Simulation summary

Within r2SCAN meta-GGA, the (021) surface of Nb3Os2CuSn3 in Cc (remark: may be polar) is found to have a γ_surf of 2.06 J/m^2. Within r²SCAN+rVV10, CoBrCl in P2221, orthorhombic is found to have a V/N of 25.6 Å³/atom. Within PET-MAD, by classical dynamics, NaTlF4 in I41/amd, tetragonal (element: F, temperature: 800, vacancies: 0) is found to have a base-10 logarithm of the tracer self-diffusion coefficient of fluorine (or an upper bound on it) in the perfect lattice at 800 K, from molecular dynamics with a universal machine-learning potential of -5.87 cm²/s, a log ionic conductivity log₁₀ σ_F at 800 K, or its upper bound, from universal-potential MD simulations of the ideal crystal of -0.46 S/cm and a universal-potential MD activation energy Q for fluorine diffusion in the ideal crystal of 0.73 eV. LaMg3 in Fm-3m, cubic was studied in r²SCAN+rVV10, where its V/N equals 26.1 Å³/atom. In the lab, LaMg3 (Fm-3m) shows a volume of 26.16 Å³/atom (diffraction). Na4PbO4 in P-1, triclinic was studied in r2SCAN meta-GGA, where its theoretical band gap Eg equals 1.81 eV. Within PBE against the same mixture, Pt2In3 in P-3m1, trigonal (compare: mixture) is found to have a formation energy from competing phases (GGA-PBE) of 17 meV/atom. Within r²SCAN+rVV10, Sn2WO5 in C2/m, monoclinic is found to have a V/N of 16.1 Å³/atom. Within r2SCAN meta-GGA, BaPbP in P4/nmm, tetragonal is found to have a theoretical band gap Eg of 0.00 eV. The (100) surface of K3CuO2 in I4/mmm was studied in HSE06, with the vacuum from r²SCAN+rVV10, where its IP_HSE06 equals 3.79 eV and its electron affinity χ calculated with HSE06 equals 1.02 eV. Ti3SnH in Pm-3m was studied in r²SCAN+rVV10 (remark: the magnetic order is undecided), where its site magnetic moment (max.) equals 0.24 μ_B, its magnetisation μ0M equals 0.00 T, its abs((N_↑ − N_↓)/(N_↑ + N_↓)) at EF equals 0.0 % and its FM stabilisation energy against the most favourable competing order equals -2 meV per magnetic atom. Os(0001), 50 °C, 1000 Pa was studied in VASP (RPBE) (remark: counted from water less hydrogen), where its ΔE(O*) equals 0.07 eV. Within r2SCAN meta-GGA, GaN: GaN with 1 C, 1 Mg and 1 H added, and 2 Ga removed, in charge state +1, structure 2b5931 is found to have an energy relative to the initial configuration of -2.30 eV. Zn4Si2O7(OH)2·H2O in Imm2 was studied in r2SCAN meta-GGA, where its V/N equals 11.5 Å³/atom. As measured, Zn4Si2O7(OH)2·H2O (Imm2) has a volume of 11.46 Å³/atom (70 K, diffraction). the Zr2HgPbN (0001) surface in P-3m1, trigonal was studied in r2SCAN meta-GGA, where its γ_surf equals 0.09 J/m^2. Within r²SCAN, against HSE06's band edges, Tl_Pb in Pb2PdCl6 in C2/m, monoclinic is found to have a donor ionization energy ΔED from the conduction band edge of 2.16 eV, a height of the impurity acceptor level above the valence-band edge of 0.91 eV and an ionisation energy of the defect's deepest level with respect to the closer band edge of 0.91 eV. Within r²SCAN+rVV10, CsPt5GaP2 in P4/mmm, tetragonal is found to have a theoretical band gap Eg of 0.00 eV.